Computed values

When SiO2 (silica) in C2, no. 5 is calculated with HSE06@PBE, the computed band-gap energy is 7.49 eV. Measurements on SiO2 (amorphous, fused silica) find a band gap of 9.0 eV (298 K).
When a sheet of IrAsI (under an in-plane biaxial strain of +1.5%) is calculated with DFT (PBE) (remark: doubtful), the workfunction is 4.20 eV.
When Sn3Si3C4Ge2 in Cm (+1% biaxial strain in the (001) plane) is calculated with PET-OMAD-S (machine-learned potential), the cell volume per atom is 16.3 Å³ per atom.
We ran PET-OMat-S (machine-learned potential) on IrCoAl2 in P4/mmm, no. 123 and found that its E_form is -0.78 eV atom⁻¹.
When AuBiNb2O6 in Pmm2, no. 25 is calculated with DFT (PBE) (remark: doubtful: it includes the strain energy of another functional's geometry), the E_form is -1.76 eV atom⁻¹.
We ran MACE-MPA-0 (machine-learned potential) on Cd5ZnSe6 in C2/m, no. 12 and found that its cell volume per atom is 24.0 Å³ per atom.
We ran r2SCAN meta-GGA on Mg4HfSnO8 in P2/m, no. 10 and found that its volumetric mass density is 5.564 g/cc, its mean nearest-neighbour distance is 2.028 Å, its a is 5.133 Å, its unit-cell parameter b is 3.076 Å, its unit-cell parameter c is 9.874 Å and its angle β between the conventional lattice vectors a and c is 90.40 degrees.
When Hf2GeSiO8 in I-4, no. 82 (+2.4% equibiaxial strain in (110), other strain components zero) is calculated with DFT (PBEsol), the CBM effective mass is 1.11 m0.
We ran HSEsol on B2AsSb in R3m (+2% uniaxial strain along [0001], other dimensions held) and found that its computed direct gap Eg,dir is 2.301 eV.
When Cd3SeTe2 in P3m1 (at 6 GPa) is calculated with GW (G₀W₀@PBE), the computed direct gap Eg,dir is 1.130 eV.
We ran PET-OMat-S (machine-learned potential) on Cu6S5Te in P3m1, no. 156 and found that its Voigt–Reuss–Hill shear modulus is 12.10 GPa, its modulus of elasticity (Hill average) is 34.48 GPa, its elastic stiffness coefficient c11 is 84.67 GPa, its elastic stiffness coefficient c12 is 68.33 GPa, its elastic stiffness coefficient c13 is 65.94 GPa and its elastic stiffness coefficient c33 is 125.4 GPa.
When In2GaAlO6 in P-6m2, no. 187 is calculated with SevenNet-0+D3(BJ) (machine-learned potential), the elastic stiffness coefficient c44 is 87.95 GPa, the Poisson's ratio (Voigt–Reuss–Hill average) is 0.327, the longitudinal sound speed in the polycrystalline material is 6.709 km s⁻¹, the polycrystalline shear wave velocity is 3.399 km s⁻¹ and the θD from the mean sound velocity is 503.7 K.
When BaAl4 in I4/mmm, no. 139 ((001) biaxial strain, ε = +4.5%) is calculated with DFT (PBE), the density of states within about 0.2 eV of the Fermi energy is 0.346 states/eV per atom.
We ran r²SCAN+rVV10 on AuO2 (gold dioxide) in Cmcm, no. 63 and found that its density of states within about 0.2 eV of the Fermi energy is 0.749 states/eV per atom.
We ran MACE-MPA-0 (machine-learned potential) on 2H-silicon carbide in P63mc, no. 186 and found that its lowest zone-centre optic mode frequency (negative when imaginary) is 260.6 cm^-1.
When ZrCo2 in Fd-3m, no. 227 is calculated with DFT-LDA, the density of states within about 0.2 eV of the Fermi energy is 1.173 states/eV per atom.
We ran DFT (PBEsol) on NiIrCo in P3m1 (+3% shear strain between [0001] and [11-20]) (remark: doubtful) and found that its mean nearest-neighbour distance is 2.447 Å, its shortest bond length from Ni to its first coordination sphere is 2.403 Å and its distance from Ni to its farthest first-shell neighbor is 2.625 Å.
When Ti3Ni3Al2 in Pm, no. 6 (-1% strain applied along the [001] axis) is calculated with DFT (PBEsol), the density of states within about 0.2 eV of the Fermi energy is 0.881 states/eV per atom, the E_strain is 0.909 meV atom⁻¹ and the uniaxial stress (+ tensile, − compressive) is -2.216 GPa.
When B4N3P in Cm, no. 8 (+1.5% equibiaxial strain in (001), other strain components zero) is calculated with GFN1-xTB (tight binding), the CBM effective mass is 1.75 m0.
When AlB5N6 in R32, no. 155 (-0.8% strain applied along the [11-20] axis) is calculated with MACE-MPA-0+D3(BJ) (machine-learned potential), the cell volume per atom is 9.3 Å³ per atom.
When L12 FeCu3 is calculated with optB88-vdW (remark: not the ground state), the lowest zone-centre optic mode frequency (negative when imaginary) is 149.3 cm^-1.
We ran DFT (PBEsol) on MnSbO3 in R3m (-2% biaxial strain in the (0001) plane) and found that its largest atomic spin magnetic moment is 3.631 μB, its E_strain is 8.499 meV atom⁻¹ and its half-trace of the in-plane stress tensor (compression negative) is -5.312 GPa.
We ran PW91 on a sheet of CuO (cupric oxide) (remark: doubtful: a missing or small moment may come from starting with too little spin, or none) and found that its density of states within about 0.2 eV of the Fermi energy is 0.441 states/eV per atom.
When stannite Cu2MnSnS4 in I-42m (+0.75% biaxial strain in the (100) plane) is calculated with DFT (PBE), the magnetization M is 0.61 μB per atom. Experimentally, unstrained Cu2MnSnS4 (I-42m) has a saturation moment per atom of 0.5875 μB (in a saturating field, 1.4 K, vibrating-sample magnetometry).